According to DFT (r2SCAN), Nb4Mo (I4/m) has a DOS near EF (about ±0.2 eV) of 1.120 states/eV per atom, a direction-averaged Drude plasma frequency of 7.415 eV, an in-plane Drude plasma frequency of 7.031 eV, an unscreened plasma frequency along c of 8.129 eV, a (ρλ)_avg over directions of 5.377 10⁻¹⁶ Ω m² and a ρ0λ within the basal plane of 6.082 10⁻¹⁶ Ω m².
At the DFT (r2SCAN) level, orthorhombic ordered In0.5Al0.5P0.5Sb0.5 (Pmm2, No. 25) (at 2 GPa) shows a lowest optical phonon frequency at Γ (imaginary shown as negative) of 66.54 1/cm, an isotropic average of the lattice thermal conductivity tensor at room temperature of 23.57 W/mK and an orientation-averaged phonon thermal conductivity at room temperature for isotopically pure material of 23.79 W/mK.
At the hybrid DFT (HSE06) level, tetragonal W3Ti2Ta (P4/mmm, No. 123) shows a DOS near EF (about ±0.2 eV) of 1.067 states/eV per atom.
According to DFT (LDA), monoclinic Mg2CaSb2 (C2/m, No. 12) has an atomic volume of 27 Å³ per atom. In the lab, Mg2CaSb2 (P-3m1) shows a volume of 28.51 Å³/atom (diffraction).
At the DFT (r2SCAN) level, orthorhombic ZnMg2O3 (Immm, No. 71) (uniaxial strain ε = -0.8% along [001]) shows an atomic volume of 9 Å³ per atom.
At the DFT (PBEsol) level, tetragonal In4GeP2S (I-42m, No. 121) (remark: doubtful: the gap is so narrow that the bands may be inverted) shows an electron effective mass of 0.02 m0.
According to DFT (r2SCAN), BeCdSe2 (P-4m2) (+1% biaxial strain in the (001) plane) has an atomic volume of 23 Å³ per atom.
According to DFT (PBEsol), hexagonal CoNbGe (P6_3mc, No. 186) has a lowest optical phonon frequency at Γ (imaginary shown as negative) of 138.5 1/cm.
At the PBEsol+DMFT level, cubic W2Nb (Fd-3m, No. 227) shows a largest long-lived d-shell local moment in the paramagnetic state of 0.151 μB, a largest equal-time local magnetic moment of any d shell of 1.742 μB and a quasiparticle mass renormalisation of 1.061.
At the DFT (PBEsol) level, delta-AuSn (P63/mmc) (+3% uniaxial strain along [1-100], other dimensions held) shows a lowest optical phonon frequency at Γ (imaginary shown as negative) of 47.03 1/cm.
According to HSEsol, YCo3B2 (P6/mmm) (at 15 GPa) has a DOS near EF (about ±0.2 eV) of 0.290 states/eV per atom.
At the hybrid DFT (HSE06) level, trigonal ZnSiN2 (zinc silicon nitride) (P3m1, No. 156) (at 12 GPa) shows a theoretical minimum direct energy gap of 2.396 eV.
According to vdW-DF3-opt2, rhombohedral YLiS2 (R-3m, No. 166) has an atomic volume of 20 Å³ per atom.
According to DFT (PBEsol), rhombohedral Mg2SrP2O8 (R-3, No. 148) (cell parameters taken from BaMg2P2O8) (remark: without LO-TO splitting) has a highest phonon wavenumber at q = 0 (without LO–TO splitting) of 1135 1/cm.
At the DFT (LDA) level, orthorhombic Li2H4O2BrI (Pmm2, No. 25) shows a polycrystalline shear modulus in the Voigt-Reuss-Hill approximation of 13.81 GPa, a Young's modulus (Voigt–Reuss–Hill average) of 35.78 GPa, a VRH Poisson's ratio of 0.295, a longitudinal sound velocity vl (polycrystalline) of 3.784 km/s and a shear sound speed (polycrystalline) of 2.040 km/s.
At the WC level, Na2Pt2P2SO7 (Cm) shows an atomic volume of 15 Å³ per atom.
At the DFT (PBEsol) level, orthorhombic ordered In0.4Ga0.6Sb (Imm2, No. 44) (remark: without LO-TO splitting) shows a highest phonon wavenumber at q = 0 (without LO–TO splitting) of 213 1/cm.
According to DFT (r2SCAN), tetragonal ZnCaF4 (I4_1/a, No. 88) has a static relative permittivity of 12.
At the HSE12 level, trigonal PbAlO3 (P-31m, No. 162) (uniaxial strain ε = -1% along [11-20]) shows a theoretical energy band gap of 1.9 eV.
At the optB86b-vdW level, rhombohedral IrRu3Sc2 (R-3m, No. 166) (remark: doubtful: it includes the strain energy of another functional's geometry) shows an enthalpy of formation of -0.5 eV/atom.
At the optB88-vdW level, orthorhombic MoBiSr4H4 (Cmmm, No. 65) shows a DOS near EF (about ±0.4 eV) of 0.358 states/eV per atom, a DOS spin polarization near EF of -21.14 % and a largest local magnetic moment (spin contribution) of 3.515 μB.
According to DD-r2SCANH, orthorhombic Mg2BaO3 (Immm, No. 71) has a theoretical energy band gap of 5.9 eV.
According to DD-r2SCANH, monoclinic ordered BeCdSe1.5S0.5 (Cm, No. 8) (cell parameters taken from Be2Zn2Se3S) has a theoretical minimum direct energy gap of 3.466 eV.
According to rVV10, Bi2Te3-type indium(III) telluride (uniaxially strained by +2.4% along [0001], zero transverse strain) has a DOS near EF (about ±0.2 eV) of 0.342 states/eV per atom, a strain energy of 2.544 meV per atom and a uniaxial stress (tension positive) of 1.000 GPa.
According to EV93, rhombohedral SrBaNF (R3m, No. 160) has an average ε∞ of 4.729, a direction-averaged n(0) of 2.175 and a ne − no of -0.363.
At the WC level, hexagonal ordered K2NaAs0.5P0.5 (P-6m2, No. 187) shows a theoretical energy band gap of 0.3 eV.
At the r2SCAN+SOC level, monoclinic ordered CuGaS0.5Te1.5 (C2, No. 5) (biaxially strained by +2% in the (001) plane) shows an atomic volume of 25 Å³ per atom.
According to DFT (PBEsol), monoclinic ordered CaHf0.5Zr0.5Sb2 (P2/m, No. 10) (remark: without LO-TO splitting) has a highest phonon wavenumber at q = 0 (without LO–TO splitting) of 205 1/cm.
At the rVV10 level, tetragonal BiTl4Sb3 (I4/mmm, No. 139) (cell parameters taken from In4BiSb3) shows a ⟨dNN⟩ of 3.491 Å and an average distance from the Tl site to its 12 nearest neighbors of 3.520 Å.
According to DFT (r2SCAN), monoclinic Ga3GeCN3 (Pm, No. 6) (at 3 GPa) has a cell length a of 5.190 Å, a lattice parameter b of 3.179 Å, a lattice constant c of 5.503 Å, a density of 6.142 g/cm3, a ⟨dNN⟩ of 1.923 Å and a minimum first-shell coordination distance d_min of N of 1.895 Å.
At the DFT (PBEsol) level, orthorhombic Ru2V (Immm, No. 71) (remark: without LO-TO splitting) shows a highest phonon wavenumber at q = 0 (without LO–TO splitting) of 238 1/cm.
At the DFT (LDA) level, trigonal ordered In0.5Ga0.5Se (P3m1, No. 156) (at 2 GPa) shows a lowest optical phonon frequency at Γ (imaginary shown as negative) of 25.36 1/cm.